{"compound": "Mo₅Ru₃Ni₂", "space_group": "Cm, No. 8", "system": "at 10 GPa", "method": "HSE", "calculated band gap [eV]": 0.00}
{"compound": "wurtzite ZnTe", "space_group": "P63mc", "system": "-2% uniaxial strain along [11-20]", "method": "HSE12s", "calculated band gap [eV]": 2.26, "expt.": "ZnTe (P63mc): band gap 2.3 eV (nanostructure, micro-photoluminescence of single nanowires at room temperature)"}
{"compound": "MgScAlTe₄", "space_group": "I-4, No. 82", "system": "under uniaxial strain of -0.5% in the [110] direction", "method": "TASK", "calculated band gap [eV]": 2.31}
{"compound": "Z phase (NbCrN)", "system": "under uniaxial strain of +1% in the [110] direction", "method": "HSE", "calculated band gap [eV]": 0.00}
{"compound": "Sr₂MnGa₂O₆", "space_group": "R-3m, No. 166", "system": "at 5 GPa", "method": "r²SCAN", "calculated band gap [eV]": 0.32}
{"compound": "YLu₅Ru₄Ni₂", "space_group": "I4/mmm, No. 139", "method": "vdW-DF-cx", "calculated band gap [eV]": 0.00}
{"compound": "V₅W₂", "space_group": "R-3m, No. 166", "system": "same cell size and shape as Ta₅W₂", "method": "HSE", "calculated band gap [eV]": 0.00}
{"compound": "ordered ScCu₂Si₀.₅Ge₀.₅C", "space_group": "Amm2, No. 38", "method": "r2SCAN+rVV10", "calculated band gap [eV]": 0.00}
{"compound": "CaCo₂Ga₂", "space_group": "I4/mmm, No. 139", "system": "same cell size and shape as CaCo₂Si₂", "method": "HSE", "calculated band gap [eV]": 0.00}
{"compound": "RbCr₅S₈", "space_group": "C2/m, No. 12", "system": "+1.5% isotropic strain within the (001) plane", "method": "HSE", "calculated band gap [eV]": 1.61}
{"compound": "Sr₂RuMnO₆", "space_group": "I4/m, No. 87", "method": "HSE", "remark": "not the ground state", "calculated band gap [eV]": 0.00}
{"compound": "La₈Cu₂Ag", "space_group": "C2/m, No. 12", "method": "LDA", "calculated band gap [eV]": 0.00}
{"compound": "ordered Hf₀.₂₅Zr₀.₂₅Ti₀.₅N", "space_group": "R3m, No. 160", "method": "r²SCAN", "calculated band gap [eV]": 0.00}
{"compound": "PdNiF6", "space_group": "R-3", "system": "spins up-down-up-down", "method": "GGA-PBEsol", "remark": "doubtful", "calculated band gap [eV]": 0.75}
{"compound": "C₃₂H₁₆O₆", "space_group": "P2₁/c, No. 14", "system": "at 3 GPa", "method": "HSE06+D3(BJ)", "remark": "doubtful: the cell isn't fully relaxed", "calculated band gap [eV]": 1.48}
{"compound": "YReNi₄", "space_group": "F-43m, No. 216", "system": "same cell size and shape as YMnNi₄", "method": "r²SCAN", "calculated band gap [eV]": 0.00}
{"compound": "rhombohedral BaBiO₃", "system": "ε = -3% along [0001], all other strain components zero", "method": "HSE", "calculated band gap [eV]": 1.07}
{"compound": "C₂N₂Se", "space_group": "Pbca, No. 61", "method": "N12", "calculated band gap [eV]": 3.43}
{"compound": "ordered Al₀.₆₂₅Ga₀.₃₇₅N", "space_group": "C222, No. 21", "system": "under uniaxial strain of +0.75% in the [100] direction", "method": "DD-r2SCANH", "calculated band gap [eV]": 4.32}
{"compound": "Mo₅Ge₃", "space_group": "I4/mcm, No. 140", "system": "[100], [001] shear strain component = +1.5%", "method": "GGA-PBEsol", "calculated band gap [eV]": 0.00, "expt.": "unstrained Mo5Ge3 (I4/mcm): band gap 0 eV (metallic, no gap)"}
{"compound": "C10H12O8", "space_group": "P-1", "system": "at 2 GPa", "method": "r2SCAN50", "calculated band gap [eV]": 7.70}
{"compound": "TaPt₆Pb", "space_group": "Amm2, No. 38", "system": "+1% isotropic strain within the (100) plane", "method": "HSE12", "calculated band gap [eV]": 0.00}
{"compound": "Ca2LaPt2PdSn3", "space_group": "Amm2", "method": "vdW-DF-cx", "calculated band gap [eV]": 0.00}
{"compound": "Bi₂Se₃", "space_group": "R-3m, No. 166", "system": "at 2 GPa", "method": "HSE", "calculated band gap [eV]": 0.00, "expt.": "Bi2Se3 (tetradymite, R-3m) at ambient pressure: band gap 0.27 eV (298 K)"}
{"compound": "SiO₂", "space_group": "Cc, No. 9", "method": "HSE", "calculated band gap [eV]": 7.42, "expt.": "SiO2 (phase not stated): band gap 8.6 eV"}